Relaxed structures from a DFT study of ZnTe (F-43m) with Al on 3.12% of the Zn sites (5.6×10²⁰ cm⁻³); periodic array of neutral dopants, at the undoped r2SCAN+rVV10 lattice

They can include metastable forms, forms that only their symmetry keeps from distorting, and reference structures, such as a clean host or a free molecule. Many lattices were held, and may come from another functional.

A doped cell (1 Al, 32 Te and 31 Zn atoms), relaxed in r2SCAN on the undoped crystal's lattice:
64
Lattice="12.1628 0 0 0 12.1628 0 0 0 12.1628" pbc="T T T"
Al 12.161 -0.001 0.001
Zn 9.102 3.061 0.026
Zn 6.076 6.077 0.009
Zn 12.16 6.082 0.007
Zn 3.062 9.102 0.029
Zn 6.085 12.159 0.005
Te 1.528 1.527 1.529
Te 7.594 1.522 1.525
Te 4.556 4.555 1.527
Te 10.637 4.569 1.525
Te 1.523 7.593 1.525
Te 7.602 7.603 1.523
Te 4.57 10.638 1.526
Te 10.633 10.632 1.53
Zn 9.101 0.028 3.063
Zn 6.075 3.043 3.053
Zn 12.134 3.06 3.062
Zn 3.043 6.073 3.053
Zn 9.112 6.087 3.05
Zn 0.028 9.101 3.063
Zn 6.087 9.113 3.052
Zn 3.061 12.136 3.062
Te 4.56 1.518 4.565
Te 10.64 1.521 4.573
Te 1.518 4.558 4.564
Te 7.598 4.562 4.565
Te 4.561 7.598 4.564
Te 10.64 7.602 4.561
Te 1.522 10.641 4.572
Te 7.603 10.64 4.562
Zn 3.046 3.045 6.079
Zn 9.111 3.045 6.087
Zn 6.076 6.077 6.087
Zn 12.155 6.077 6.086
Zn 3.044 9.112 6.086
Zn 9.114 9.112 6.078
Zn -0.001 12.161 6.087
Zn 6.078 12.154 6.087
Te 1.522 1.521 7.597
Te 7.6 1.518 7.604
Te 4.559 4.559 7.606
Te 10.636 4.557 7.607
Te 1.519 7.6 7.602
Te 7.599 7.598 7.602
Te 4.557 10.635 7.607
Te 10.639 10.637 7.595
Zn 3.063 0.027 9.103
Zn 6.086 3.044 9.118
Zn 0.026 3.062 9.104
Zn 3.044 6.087 9.119
Zn 9.112 6.075 9.121
Zn 6.076 9.11 9.119
Zn 12.137 9.099 9.102
Zn 9.101 12.134 9.102
Te 4.571 1.519 10.644
Te 10.634 1.527 10.635
Te 1.52 4.57 10.644
Te 7.599 4.56 10.645
Te 4.559 7.599 10.645
Te 10.641 7.592 10.642
Te 1.529 10.633 10.635
Te 7.593 10.639 10.641
Zn 3.06 3.059 12.137
Zn 9.101 9.1 12.136
